DFT results

| formula | symmetry | system | functional | remark | result | experiment |
|---|---|---|---|---|---|---|
| delafossite PdCoO2 | R-3m | -1.6% biaxial strain in the (10-10) plane | DFT (r2SCAN) | - | frequency of the lowest Γ-point optical mode (negative values denote imaginary frequencies) 164.2 cm-1 | - |
| SrTaP2O8 | #12 | +1% equibiaxial strain in (001) | PET-OMAD-S (machine-learned potential) | - | frequency of the lowest Γ-point optical mode (negative values denote imaginary frequencies) 55.28 cm-1 | - |
| Cd4SnSe5 | #139 | - | DFT (PBEsol) | - | frequency of the lowest Γ-point optical mode (negative values denote imaginary frequencies) 32.60 cm-1 | - |
| Sc2RhPd | #225 | - | DFT (r2SCAN) | - | frequency of the lowest Γ-point optical mode (negative values denote imaginary frequencies) 110.3 cm-1; e-ph coupling constant 0.212; mean free path of electrons at 300 K 14.47 nm | - |
| sodium bisulfide | #11 | - | PET-OMat-S (machine-learned potential) | - | frequency of the lowest Γ-point optical mode (negative values denote imaginary frequencies) 77.95 cm-1 | - |
| CdI2-type SiS2 | P-3m1 | +3% biaxial strain in the (0001) plane, other dimensions held | DFT (LDA) | - | frequency of the lowest Γ-point optical mode (negative values denote imaginary frequencies) 230.8 cm-1 | - |
| ordered Rb0.5Li2.5H2At | #21 | - | DFT (PBEsol) | - | frequency of the lowest Γ-point optical mode (negative values denote imaginary frequencies) -244.4 cm-1; average high-frequency dielectric constant 4.628; direction-averaged n(0) 2.151 | - |
| BaPtSe | P63/mmc | - | PET-OMAD-S (machine-learned potential) | - | frequency of the lowest Γ-point optical mode (negative values denote imaginary frequencies) 50.85 cm-1 | - |
| RbSc2F7 | Cmmm | - | PET-MAD-S 1.6 (machine-learned potential) | - | frequency of the lowest Γ-point optical mode (negative values denote imaginary frequencies) 79.21 cm-1 | - |
| WPt2Cu | P4/mmm | +1.5% biaxial strain in the (100) plane | DFT (PBEsol) | - | frequency of the lowest Γ-point optical mode (negative values denote imaginary frequencies) 95.66 cm-1 | - |
| Zr2CuAs4 | #115 | -0.75% equibiaxial strain in (001) | DFT (PBEsol) | - | frequency of the lowest Γ-point optical mode (negative values denote imaginary frequencies) 81.87 cm-1 | - |
| 1T-ZrTe2 | P-3m1 | +1.5% uniaxial strain along [1-100] | rVV10 | - | frequency of the lowest Γ-point optical mode (negative values denote imaginary frequencies) 96.54 cm-1 | - |
| Cs2TiSe3 | #63 | same cell size and shape as Cs2ZrSe3 | hybrid DFT (HSE06) | - | frequency of the lowest Γ-point optical mode (negative values denote imaginary frequencies) 19.36 cm-1 | - |
| Ca2N2S | #15 | -0.8% uniaxial deformation along [010] | DFT (PBEsol) | - | frequency of the lowest Γ-point optical mode (negative values denote imaginary frequencies) 93.07 cm-1 | - |
| InGa2BSb3P | #8 | +2% equibiaxial strain in (010) | PET-OMat-S (machine-learned potential) | - | frequency of the lowest Γ-point optical mode (negative values denote imaginary frequencies) 35.08 cm-1 | - |
| GeSi2 | #164 | pressurized to 1 GPa | DFT (r2SCAN) | - | frequency of the lowest Γ-point optical mode (negative values denote imaginary frequencies) 79.41 cm-1; mean phonon thermal conductivity κ_ph at a temperature of 300 K 82.56 W m⁻¹ K⁻¹; in-plane (⊥ c) lattice thermal conductivity at 300 K 89.42 W m⁻¹ K⁻¹; c-axis lattice thermal conductivity at 300 K 68.82 W m⁻¹ K⁻¹; isotropic average of the lattice thermal conductivity tensor at 300 K in the absence of isotopic disorder 95.75 W m⁻¹ K⁻¹ | - |
| Sb3AlNAs3 | #8 | - | hybrid DFT (HSE06) | doubtful: it relaxed to a cell whose proportions differ from the given one's by over 8% | frequency of the lowest Γ-point optical mode (negative values denote imaginary frequencies) 29.46 cm-1 | - |
| V3CuN | #221 | same cell size and shape as Co3CuN | DFT (r2SCAN) | - | frequency of the lowest Γ-point optical mode (negative values denote imaginary frequencies) 202.5 cm-1 | - |
| CuBiO4 | #82 | - | PET-MAD-S 1.6 (machine-learned potential) | - | frequency of the lowest Γ-point optical mode (negative values denote imaginary frequencies) 165.9 cm-1 | - |
| ordered Ge0.5SiSn0.5PbC2 | #1 | - | hybrid DFT (HSE06) | - | frequency of the lowest Γ-point optical mode (negative values denote imaginary frequencies) 91.79 cm-1 | - |
| ordered Hf1.5Zr0.5N | #38 | - | DFT (PBEsol) | - | frequency of the lowest Γ-point optical mode (negative values denote imaginary frequencies) 28.62 cm-1 | - |
| ZrMoSe3Te | P3m1 | -0.5% biaxial strain in the (0001) plane | r2SCAN+rVV10 | - | frequency of the lowest Γ-point optical mode (negative values denote imaginary frequencies) 19.65 cm-1 | - |
| MoSi2-type Au2Al | #139 | -1% equibiaxial strain in (001) | EAM (force field) | - | frequency of the lowest Γ-point optical mode (negative values denote imaginary frequencies) 96.07 cm-1 | - |
| TiNiP | #187 | - | PET-OMat-S (machine-learned potential) | - | frequency of the lowest Γ-point optical mode (negative values denote imaginary frequencies) 137.7 cm-1 | - |
| marcasite-type ruthenium diantimonide | - | - | DFT (PBEsol) | - | frequency of the lowest Γ-point optical mode (negative values denote imaginary frequencies) 88.44 cm-1 | - |
| aluminum(II) oxide | #71 | - | DFT (PBEsol) | - | frequency of the lowest Γ-point optical mode (negative values denote imaginary frequencies) 324.9 cm-1; mean phonon thermal conductivity κ_ph at a temperature of 300 K 42.21 W m⁻¹ K⁻¹; isotropic average of the lattice thermal conductivity tensor at 300 K in the absence of isotopic disorder 42.23 W m⁻¹ K⁻¹ | - |
| Ba3In3Ge2SbO14 | #150 | - | DFT (r2SCAN) | - | frequency of the lowest Γ-point optical mode (negative values denote imaginary frequencies) -47.63 cm-1; average high-frequency dielectric constant 3.406; direction-averaged n(0) 1.845; double refraction (n_e − n_o) 0.030 | - |
| Cd2Zn3STe4 | R3m | - | DFT (r2SCAN) | - | frequency of the lowest Γ-point optical mode (negative values denote imaginary frequencies) 24.12 cm-1 | - |
| La2PdZnAs2O2 | #115 | +0.8% uniaxial deformation along [100] | MACE-MPA-0 (machine-learned potential) | - | frequency of the lowest Γ-point optical mode (negative values denote imaginary frequencies) 54.53 cm-1 | - |
| MnRh2Al | #225 | - | hybrid DFT (HSE06) | - | frequency of the lowest Γ-point optical mode (negative values denote imaginary frequencies) 200.7 cm-1 | - |
| CoAs2 | P21/c | -1% uniaxial strain along [010] | DFT (r2SCAN) | - | frequency of the lowest Γ-point optical mode (negative values denote imaginary frequencies) 106.6 cm-1; mean phonon thermal conductivity κ_ph at a temperature of 300 K 28.65 W m⁻¹ K⁻¹; isotropic average of the lattice thermal conductivity tensor at 300 K in the absence of isotopic disorder 28.65 W m⁻¹ K⁻¹ | unstrained CoAs2 (P21/c): thermal conductivity 11.7 W/(m K) (polycrystal, 300 K, total thermal conductivity) |
| MgLaCu2 | #225 | +3.6% equibiaxial strain in (111) | optB88-vdW | doubtful: the result may have an error that comes from the set-up or the analysis | frequency of the lowest Γ-point optical mode (negative values denote imaginary frequencies) 65.08 cm-1 | - |